## In2GaAlO6 (P-6m2), biaxially strained by -1% in the (11-20) plane
PBEsol results
average volume per atom: 11.1 Å3/atom

## iron monoboride (Cmcm)
PBEsol results
average volume per atom: 7.8 Å3/atom
lab value: FeB (Pnma): volume = 8.23 Å³/atom (300 K, diffraction)

## VAl5 (R-3c)
PBE results
average volume per atom: 15.3 Å3/atom

## Zn2SnSiO6 (R3)
PET-MAD-S 1.6 (machine-learned potential) results
average volume per atom: 10.1 Å3/atom

## hafnium silicate (Fmmm), -1.6% uniaxial strain parallel to [010]
MACE-MPA-0 (machine-learned potential) results
average volume per atom: 23.9 Å3/atom
lab value: unstrained HfSiO4 (I41/amd): volume = 10.73 Å³/atom (diffraction)

## LaRe3Si2 (P6/mmm), +2% biaxial strain in the (0001) plane
PBEsol results
average volume per atom: 17.4 Å3/atom

## Mg3Zn2Se5 (Immm)
PBEsol results
average volume per atom: 19.5 Å3/atom

## Au2Ni3Sn2 (C2/m), +0.75% uniaxial strain parallel to [001]
PET-OMat-S (machine-learned potential) results
average volume per atom: 17.4 Å3/atom

## orthorhombic zinc silicon nitride (Pna2_1)
PET-MAD-S 1.6 (machine-learned potential) results
average volume per atom: 10.3 Å3/atom

## PtNiSi2 (Pm)
PBEsol results
average volume per atom: 13.4 Å3/atom

## NbMnSi (P-62m)
PET-OMat-S (machine-learned potential) results
average volume per atom: 14.0 Å3/atom
lab value: volume = 14.07 Å³/atom (diffraction)

## Pt5InSi (P4/mmm)
PET-OMat-S (machine-learned potential) results
average volume per atom: 16.3 Å3/atom

## Ni6SiTe2 (I4mm)
PBEsol results
average volume per atom: 13.8 Å3/atom

## Bi2Se (P-3m1)
r2SCAN results
average volume per atom: 31.7 Å3/atom

## NiAs-type molybdenum mononitride (P6_3/mmc)
LDA results
average volume per atom: 9.7 Å3/atom
lab value: MoN (P63mc): volume = 10.01 Å³/atom (diffraction)

## CdGeN2 (R3m)
PBE+D3(BJ) results
average volume per atom: 13.7 Å3/atom

## Cu3AsSe3S (R3m)
PET-OMat-S (machine-learned potential) results
average volume per atom: 20.5 Å3/atom

## matlockite PbFCl, at p = 4 GPa
PET-OMat-S (machine-learned potential) results
average volume per atom: 19.7 Å3/atom
lab value: PbFCl (P4/nmm) at ambient pressure: volume = 20.31 Å³/atom (diffraction)

## In2GeSiO7 (Cm), biaxially strained by +3.6% in the (001) plane
SevenNet-l3i5 (machine-learned potential) results
average volume per atom: 13.3 Å3/atom

## HfZrS4 (P-4m2)
PBE results
average volume per atom: 20.7 Å3/atom

## InAlPAs (Pm), -1.5% uniaxial strain parallel to [010]
PBEsol results
average volume per atom: 23.8 Å3/atom

## Ba2ZrTiO6 (Pmm2), biaxially strained by +1% in the (001) plane
PET-MAD-S 1.6 (machine-learned potential) results
average volume per atom: 14.2 Å3/atom

## CdHgS2 (R3m), +2.4% biaxial strain in the (0001) plane
PET-OMAD-S (machine-learned potential) results
average volume per atom: 25.7 Å3/atom

## HfSSe (P3m1)
optB88-vdW results
average volume per atom: 23.9 Å3/atom

## Sb2O3 (P42/mcm)
r2SCAN results
average volume per atom: 14.6 Å3/atom
lab value: Sb2O3 (Fd-3m): volume = 17.17 Å³/atom (diffraction)

## Ga2PSb (P3m1), biaxially strained by +2% in the (0001) plane
PBE results
average volume per atom: 26.1 Å3/atom

## GeSiO4 (P321)
rigid-ion Morse (force field) results
average volume per atom: 18.2 Å3/atom

## In5P3As2 (Cm), -1.2% uniaxial strain parallel to [010]
PBEsol results
average volume per atom: 26.4 Å3/atom

## ScTaFe3Pt3 (P-4m2), biaxially strained by +1% in the (001) plane
PET-OMat-S (machine-learned potential) results
average volume per atom: 14.8 Å3/atom

## HfTaNb2Si4 (Pmmm)
PBE results
average volume per atom: 16.3 Å3/atom

## MnFe3B4 (Pm)
PBEsol results
average volume per atom: 7.9 Å3/atom

## TaSi5Ge6 (P-4m2), at 4 GPa
PET-OMat-S (machine-learned potential) results
average volume per atom: 21.5 Å3/atom